Computed values

Within HSEsol, the (010) surface of α-SnS in Pnma (8.0 Å film) is found to have an EA of 4.0 eV. Experimentally, SnS (Pnma) has an electron affinity of 3.65 eV (single crystal, 300 K, XPS and IPES).
The (1 1 0) facet of half-Heusler NiTiSi (9.8 Å slab) was studied in DFT-PBE (remark: doubtful: the gap is so narrow that the bands may be crossed or inverted), where its calculated E_g equals 0.0 eV.
Within MS2, a 2D slab of GaInS2 is found to have an ionisation energy of 6.6 eV.
Ir3Ag in Pm-3m was studied in DFT-PBEsol (remark: doubtful: it includes the strain energy of another functional's geometry), where its enthalpy of mixing ΔH_mix with respect to pure Fm-3m iridium and Fm-3m silver equals 490.2 meV atom⁻¹.
A neutral Zn vacancy in chalcopyrite ZnSiP2 in I-42d (supercell of 32 atoms) was studied in WC (remark: doubtful: the moment doesn't fit the electron count, so bands are partly filled on this k-mesh), where its calculated widest band gap in the vicinity of the Fermi level equals 1.213 eV and its calculated E_gap (HOMO-LUMO) equals 0.000 eV. Measurements on ZnSiP2 (chalcopyrite, I-42d) find a band gap of 2.1 eV (earlier experiments on single crystals).
Within DFT-PBE, MgHgZn2O4 in P3m1 is found to have an a-axis length of 3.346 angstrom, a cell length c of 11.25 angstrom, a mass density of 6.391 g/cc, a mean NN distance of 2.021 angstrom and a minimum distance between any two atoms of 1.963 angstrom.
Within PET-OMAD-S (machine-learned potential), a neutral Li interstitial in Li2Si in R-3m (supercell of 24 atoms, under silicon-rich conditions) is found to have a ΔE_f of -0.4 eV.
The (11-20) facet of Rb2O in R-3m (10.7 Å slab) was studied in DFT-r2SCAN, where its calculated E_g equals 0.6 eV.
The (10-10) facet of α-Co (10.8 Å slab) was studied in DFT-PBE, where its specific surface energy equals 2.3 J/m². Measurements on Co (β (HCP), P63/mmc) find a mean surface energy of 2.1 J/m².
A 2D slab of ReSTe in R3m (4-layer stack) was studied in DFT-PBEsol, where its electronic density of states near the Fermi level (within about 0.2 eV) equals 0.775 states/eV per atom.
RuLaSrBaO6 in R3 was studied in DFT (LDA), where its net spin moment equals 0.3 μB per atom.
A 2D slab of MoW2S6 in Cm (2-layer stack) was studied in DFT (LDA) (remark: doubtful), where its ionisation energy equals 5.5 eV.
The (0 0 1) facet of Mo2W in Fmmm (6.7 Å slab) was studied in DFT-PBE, where its electronic density of states near the Fermi level (within about 0.2 eV) equals 0.949 states/eV per atom.
ZrHf2S6 in C2/m was studied in PBE+D3(BJ), where its calculated lowest direct bandgap equals 0.931 eV.
Within DFT-PBE, neutral interstitial O in RhRu in R-3m (supercell of 32 atoms) is found to have an electronic density of states near the Fermi level (within about 0.4 eV) of 1.095 states/eV per atom.
A N dopant on an O site in Gd2O3 in Ia-3 (on 1 of 24 sublattice sites) was studied in DFT-PBEsol (remark: doubtful), where its total spin magnetic moment of the cell equals 111 μ_B and its maximum local spin moment equals 6.782 μ_B.